First-principles data

A15 Nb₃Al (Pm3̄n) (P = 1.5 GPa) was studied in r²SCAN, where its lattice parameter a equals 5.169 angstrom, its density equals 7.352 g/cc, its mean nearest-neighbour (NN) spacing equals 2.661 angstrom, its minimum first-shell distance around Nb equals 2.584 angstrom, its distance from Nb to its farthest first-shell neighbor equals 3.165 angstrom and its dilatation ΔV/V equals -0.893 %. Experimentally, Nb3Al (Cr3Si type, Pm-3n) at ambient pressure has a = 5.187 Å. Experimentally, Nb3Al (Pm-3n) at ambient pressure has a density of 7.2 g/cm³. Within GGA-PBEsol, trigonal In₂Al₄As₅Sb (P3m1) (at the lattice parameters of In₂Al₄P₅Sb) is found to have a hole effective mass (harmonic mean over directions) of 0.226 m₀. monoclinic Ga₂Al₄N₃As₃ (Cm) (under uniaxial strain of +1% in the [010] direction) was studied in r²SCAN, where its distance from As to its farthest first-shell neighbor equals 2.485 angstrom and its mean strain normal to the load axis equals -0.302 %. tetragonal ScPt₂Ni (I4/mmm) was studied in HSE (remark: doubtful), where its elastic stiffness constant C44 equals 88.82 GPa, its Poisson's ratio (Hill) equals 0.295, its longitudinal sound velocity v_l (polycrystalline) equals 4.654 km s⁻¹, its speed of sound (shear waves, polycrystal) equals 2.508 km s⁻¹ and its Debye characteristic temperature from elastic data equals 336.4 K. Within vdW-DF, Ni6AlSe2 (I4mm) (on the lattice of Ni6AlTe2) is found to have a near-Fermi-level density of states (DOS, window half-width ≈ 0.2 eV) of 0.732 states/eV per atom. ScInSe3 (P2/m) was studied in HSE, where its electron effective mass equals 0.32 m₀. Within r2SCAN+rVV10, trigonal Ti₂MoS₂Se₄ (P3m1) is found to have a volume per atom of 21.4 Å^3/atom. orthorhombic La₃YBiSb₃ (Amm2) was studied in HSE (remark: doubtful: it includes the strain energy of another functional's geometry), where its formation energy equals -1.43 eV atom⁻¹. Within WC, trigonal Hg₅ZnSe₅Te (P3) (under biaxial strain of +2% in the (0001) plane) is found to have a calculated band gap of 0.00 eV. trigonal In₂AlN₃ (P3m1) (under uniaxial strain of +0.5% in the [0001] direction) was studied in PET-MAD-S 1.6 (machine-learned potential), where its volume per atom equals 13.8 Å^3/atom. Within GGA-PBEsol, NiAgCo3 (Cm) is found to have a magnetization M of 1.13 Bohr magnetons per atom. orthorhombic Mn₂Fe₂Pt₃ (Imm2) was studied in GGA-PBEsol (remark: doubtful), where its formation energy equals -0.05 eV atom⁻¹. trigonal GaAl₅P₅N (P3m1) was studied in GGA-PBEsol, where its calculated band gap equals 0.62 eV. orthorhombic C₂H₆Br₅SeTa (Cmc2₁) (P = 2 GPa) was studied in rVV10 (remark: without LO-TO splitting), where its highest Γ-point phonon frequency equals 3103 cm-1. Within DFT-LDA, tetragonal MgPt₂Ni (P4/mmm) (AFM, alternating (100) planes) is found to have a magnetization M of 0.00 Bohr magnetons per atom. monoclinic RuAsTe (P2₁) was studied in r²SCAN, where its hole effective mass (harmonic mean over directions) equals 0.817 m₀. Within PBEsol+D3(BJ), rhombohedral KNaSrCaI₆ (R3) is found to have a hole effective mass (harmonic mean over directions) of 0.901 m₀. Within GW (G0W0 from PBE), hexagonal La₂O₃ is found to have a calculated band gap of 5.40 eV. When it is measured, the band gap is 5.7 eV. rhombohedral Rb₃K₂LiAs₂ (R3̄m) (at the lattice parameters of Rb₃K₂LiSb₂) was studied in HSE (remark: doubtful), where its hole effective mass (harmonic mean over directions) equals 1.425 m₀. Within DFT-LDA, InAl3N2As2 (Cm) (remark: doubtful: it includes the strain energy of another functional's geometry) is found to have a formation energy of -0.61 eV atom⁻¹. monoclinic C₁₆H₆S₆ (C2/c) (P = 1.5 GPa) was studied in HSE06+D3(BJ), where its volume per atom equals 11.5 Å^3/atom. Experiment gives C16H6S6 (C2/c) at ambient pressure a volume of 12.73 Å³/atom (160 K, diffraction). Within r²SCAN, tetragonal Sr₂Au₄AgSn₃ (P4̄m2) is found to have a formation energy of -0.56 eV atom⁻¹. Within PET-OMat-S (machine-learned potential), orthorhombic Mg₂AsN₃ (Cmce) is found to have a volume per atom of 11.7 Å^3/atom. Within HSE, monoclinic SrCd₂F₆ (C2/m) is found to have a calculated band gap of 5.78 eV. Within r²SCAN, Zr5Rh4Co (P4/mmm) (on the lattice of Ti5Rh4Co) is found to have a near-Fermi-level density of states (DOS, window half-width ≈ 0.2 eV) of 0.798 states/eV per atom. Within GGA-PBEsol, orthorhombic CdP₂ (Pna2₁) (P = 4 GPa) is found to have a calculated minimum direct energy gap of 1.752 eV. In experiments on CdP2 (P43212) at ambient pressure, the band gap is 2.02 eV (single crystal, 293 K). Within r²SCAN, tetragonal Ti₂MnIr₂PdMg₂ (P4̄m2) is found to have a density of 9.441 g/cc, a mean nearest-neighbour (NN) spacing of 2.694 angstrom, a lattice parameter a of 4.405 angstrom, a unit-cell edge length c of 6.254 angstrom and an average Mg-site bond length (14 nearest neighbors) of 2.880 angstrom. Within r²SCAN, monoclinic Mo₂WIn₃O₁₂ (C2/m) (at the lattice parameters of Mo₂WAl₃O₁₂) is found to have a near-Fermi-level density of states (DOS, window half-width ≈ 0.4 eV) of 0.197 states/eV per atom. tetragonal Mn₄FePtNi₄ (P4mm) was studied in HSE, where its calculated band gap equals 0.00 eV. orthorhombic Mo₃Pt₅ (Pmm2) (under uniaxial strain of +2.4% in the [100] direction) was studied in PET-OMat-S (machine-learned potential), where its E_strain equals 4.906 meV per atom and its uniaxial stress (tension positive) equals 4.244 GPa. rhombohedral IrPtGe₂Si₂ (R3̄m) (under biaxial strain of +2.4% in the (0001) plane) was studied in MACE-MPA-0 (machine-learned potential), where its volume per atom equals 17.3 Å^3/atom. Within rVV10, triclinic C₁₂H₁₂Cl₄N₂Pt (P1̄) is found to have a formation energy of -0.25 eV atom⁻¹.